Calculated properties

At the PET-MAD-S 1.6 (machine-learned potential) level, Ag<sub>2</sub>PbTiS<sub>2</sub>Se<sub>2</sub> (#5) shows an atomic volume of 24.6 Å3/atom. According to LDA, Ge2N2O (Cmc21) has an atomic volume of 13.3 Å3/atom. Experiment gives Ge2N2O (Cmc21) a volume of 13.68 Å³/atom (diffraction). According to PET-OMAD-S (machine-learned potential), AgGa<sub>3</sub>As<sub>2</sub>Te<sub>2</sub> (#115) has an atomic volume of 26.2 Å3/atom. At the HSE06+D3(BJ) level, BiSb<sub>3</sub>S<sub>4</sub>Te<sub>2</sub> (#8) shows an atomic volume of 25.7 Å3/atom. At the PET-MAD-S 1.6 (machine-learned potential) level, CdPb<sub>3</sub>S<sub>3</sub>Se (#160) shows an atomic volume of 25.6 Å3/atom. According to PBEsol, AgGaS2 (C2/m) (remark: doubtful: it relaxed to a cell whose proportions differ from the given one's by over 8%) has an atomic volume of 20.0 Å3/atom. In the lab, AgGaS2 (I-42d) shows a volume of 21.30 Å³/atom (diffraction). According to r²SCAN, ScNi3B2 (P6/mmm) has an atomic volume of 10.3 Å3/atom. At the PET-OMat-S (machine-learned potential) level, MnIrPtAu (#47) shows an atomic volume of 15.3 Å3/atom. At the SevenNet-l3i5 (machine-learned potential) level, Cs<sub>4</sub>OCl<sub>2</sub> (#139) shows an atomic volume of 41.5 Å3/atom. At the r2SCAN+rVV10 level, LiNaMoSe<sub>4</sub> (#82) shows an atomic volume of 30.2 Å3/atom. According to PBEsol, ZrZn (#62) has an atomic volume of 18.1 Å3/atom. In the lab, ZrZn (Pm-3m) shows a volume of 18.56 Å³/atom (diffraction). According to PBEsol, Ti<sub>3</sub>Ga<sub>2</sub> (#166) has an atomic volume of 15.6 Å3/atom.